We ran r2SCAN+rVV10 on a substitutional Nb impurity at the Ta site (Nb(Ta)) in TaIr (I41/amd) (1/18 substitution) and found that its density of states N(E) averaged over approximately EF ± 0.4 eV is 0.523 states/eV per atom.
When YSc3Al4 (Im-3m) is calculated with DFT (LDA) (remark: doubtful: it includes the strain energy of another functional's geometry), the mixing energy relative to YAl and ScAl in the Pm-3m structure is 30.78 meV per atom.
We ran r2SCAN+SOC on LaN2 (Fm-3m) and found that its density of states N(E) averaged over approximately EF ± 0.2 eV is 1.380 states/eV per atom and its Fermi-surface average of vF is 2.859 10⁵ m/s.
We ran DFT-r2SCAN on zincblende MnTe and found that its modulus of rigidity (Hill average) is 12.55 GPa, its modulus of elasticity (Hill average) is 34.29 GPa, its elastic modulus C11 is 52.94 GPa, its elastic modulus C12 is 37.45 GPa, its elastic modulus C44 is 17.35 GPa and its largest local spin magnetic moment μ_spin is 4.642 μ_B. In experiments on MnTe (F-43m), the Young's modulus is 34 GPa (film, nanoindentation on the), the C11 is 50 GPa (film, Brillouin light scattering), the C12 is 31 GPa (film, Brillouin light scattering) and the C44 is 14.7 GPa (film, Brillouin light scattering). In experiments on MnTe (NiAs type, P63/mmc), the ordered moment is 5 μB (for Mn).